1. Fe4NiGa2 in R-3m: r2SCAN rigidity modulus 75.3 GPa, Young's modulus 195 GPa, Poisson's ratio σ 0.30, ρ 8.29 g/cc, modulus of hydrostatic compression 160 GPa, universal elastic anisotropy index 2.0
2. Zr6Zn6N in Fd-3m: r2SCAN rigidity modulus 65.1 GPa, Young's modulus 166 GPa, Poisson's ratio σ 0.27, ρ 7.28 g/cc, modulus of hydrostatic compression 122 GPa, universal elastic anisotropy index 0.02
3. SrHgSn in P63mc: r2SCAN rigidity modulus 22.9 GPa, Young's modulus 57.0 GPa, Poisson's ratio σ 0.24, ρ 7.69 g/cc, modulus of hydrostatic compression 29.4 GPa, universal elastic anisotropy index 2.7
4. Zr2CoPdCu2In2 in P-4m2: r2SCAN rigidity modulus 55.9 GPa, Young's modulus 147 GPa, Poisson's ratio σ 0.32, ρ 8.80 g/cc, modulus of hydrostatic compression 135 GPa, universal elastic anisotropy index 1.1
5. BaMn2Sb2 in I4/mmm: r2SCAN+rVV10 rigidity modulus 22.4 GPa, Young's modulus 57.2 GPa, Poisson's ratio σ 0.27, ρ 5.91 g/cc, modulus of hydrostatic compression 42.1 GPa, universal elastic anisotropy index 0.35
6. La2Al2Si in Cmcm: r2SCAN rigidity modulus 47.5 GPa, Young's modulus 116 GPa, Poisson's ratio σ 0.22, ρ 4.67 g/cc, modulus of hydrostatic compression 68.2 GPa, universal elastic anisotropy index 0.22
7. CaYPS in R3m: r2SCAN rigidity modulus 50.2 GPa, Young's modulus 122 GPa, Poisson's ratio σ 0.21, ρ 3.42 g/cc, modulus of hydrostatic compression 70.5 GPa, universal elastic anisotropy index 0.16
8. Ru2CrGa in P4/mmm: r2SCAN rigidity modulus 133 GPa, Young's modulus 336 GPa, Poisson's ratio σ 0.26, ρ 10.2 g/cc, modulus of hydrostatic compression 238 GPa, universal elastic anisotropy index 0.17
9. NbMoAs4 in Cm: r2SCAN rigidity modulus 86.9 GPa, Young's modulus 216 GPa, Poisson's ratio σ 0.24, ρ 7.68 g/cc, modulus of hydrostatic compression 139 GPa, universal elastic anisotropy index 0.44
10. Ba2Mg3InGe4 in P-4m2: r2SCAN rigidity modulus 29.8 GPa, Young's modulus 74.0 GPa, Poisson's ratio σ 0.24, ρ 4.97 g/cc, modulus of hydrostatic compression 47.8 GPa, universal elastic anisotropy index 0.11
11. BaMg(CO3)2 in R-3c: r2SCAN rigidity modulus 28.8 GPa, Young's modulus 76.7 GPa, Poisson's ratio σ 0.33, ρ 3.83 g/cc, modulus of hydrostatic compression 64.9 GPa, universal elastic anisotropy index 3.6; vs measured: bulk modulus = 66.2 GPa (single crystal, single-crystal X-ray diffraction in a diamond-anvil cell); BaMg(CO3)2 (norsethite): density = 3.837 g/cm³
12. Nb2Co6B in Fm-3m: r2SCAN rigidity modulus 106 GPa, Young's modulus 275 GPa, Poisson's ratio σ 0.29, ρ 9.07 g/cc, modulus of hydrostatic compression 222 GPa, universal elastic anisotropy index 0.01